Simulation summary

1. cubic boron monophosphide, uniaxial [111] strain of -3%: DFT-PBEsol average volume per atom 11 Å^3/atom; vs lab value: unstrained BP (F-43m): volume = 11.68 Å³/atom (diffraction)
2. ordered In₀.₂₅Al₀.₇₅P₀.₅As₀.₅ [Fmm2, #42]: HSE06@PBE computed band gap 1.9 eV
3. trigonal Te [P3221], +1% uniaxial strain along [1-100], other dimensions held: B3LYP computed direct band gap 0.667 eV; vs lab value: unstrained Te (P3221): band gap = 0.33 eV
4. SrRb₂GeI₆ [P4/mmm, #123], at p = 1.5 GPa: PET-OMat-S (machine-learned potential) average volume per atom 45 Å^3/atom